First-principles data

Nb3TaVN5 in Cm, under biaxial strain of -2% in the (001) plane
functional: PET-OMAD-S (machine-learned potential)
E(ε) − E(0): 17.27 meV per atom
mean in-plane normal stress in the tension-positive convention: -14.09 GPa

CuTi4Al5 in P4/mmm, sheared by +0.75% between the [001] and [110] axes
functional: r²SCAN
calculated band gap Eg: 0.00 eV

Nb3Au5 in P4/mmm
functional: PBEsol
reflectance at 589 nm: 55.76 %
refractive index n (λ = 589 nm): 3.707
optical constant k at λ = 589 nm: 3.370
refractive index n (λ = 193 nm): 1.573
optical constant k at λ = 193 nm: 2.211

C20H10Cl8O4 in P-1
functional: SevenNet-l3i5+D3(BJ) (machine-learned potential)
lowest zone-centre optic mode frequency (negative when imaginary): 17.57 cm^-1

MnS6F2 in C2/m, spins alternating (010) planes
functional: DD-r2SCANH
calculated band gap Eg: 3.02 eV

ScBiO4 in Cmmm, under biaxial strain of +1% in the (010) plane
functional: PBEsol
remark: doubtful: two programs disagree under PBEsol
optical constant k at λ = 589 nm: 0.522
refractive index n (λ = 193 nm): 1.969
optical constant k at λ = 193 nm: 1.510

AgAlHBr3 in P1
functional: r²SCAN
harmonic mean of the directional hole effective masses: 1.597 m_e

tetrataenite (NiFe)
functional: r²SCAN
average volume per atom: 11.2 Å^3/atom
experimental value: volume = 11.49 Å³/atom (diffraction)

LiBiO3 in R3c, lattice parameters set to LiNbO3 values
functional: GW (G0W0 from PBEsol)
calculated lowest direct band-gap energy E_dir: 2.149 eV
experimental value: unstrained LiBiO3 (Pccn): optical gap = 1.8 eV (diffuse reflectance)

Al4NAsSb2 in P3m1, lattice parameters set to Ga4NAsSb2 values
functional: r²SCAN
mean distance to the closest neighbouring atom: 2.324 Å
average first-shell bond length around the Al site: 2.421 Å

Zr2S3Se in Fmm2, at 16 GPa
functional: GFN1-xTB (tight binding)
calculated band gap Eg: 0.00 eV

Co3Si in Fm-3m
functional: MACE-MPA-0 (machine-learned potential)
average volume per atom: 10.8 Å^3/atom

NiGe2 in Fm-3m
functional: PET-OMat-S (machine-learned potential)
lowest zone-centre optic mode frequency (negative when imaginary): 172.9 cm^-1

CsCl-type IrGa
functional: SCAN
calculated band gap Eg: 0.00 eV

Ag2Sb2MnSe6 in C2, C2 order with 44% unlike pairs
functional: HSE06
total magnetic moment per atom: 0.37 μB/atom

WCr2PtP in P4/mmm
functional: LDA
remark: doubtful: it includes the strain energy of another functional's geometry
ΔHf: 0.73 eV per atom